DFT results

Compound; Symmetry; System; Functional; Volume [A^3/atom]; measured
ordered Ga2S0.5Se1.5Te; R3m, No. 160; -; r²SCAN+D3(BJ); 23.0; -
Pb2CdI6; P-31m; at 6 GPa; r²SCAN+D3(BJ); 33.2; -
RbSbO2; C2/c, No. 15; -; DFT-PBEsol; 20.6; -
cubic tin(IV) oxide; Pa-3, No. 205; uniaxial strain ε = -0.5% along [111]; PET-MAD-S 1.6 (machine-learned potential); 11.0; unstrained SnO2 (P42/mnm): volume = 11.92 Å³/atom (diffraction)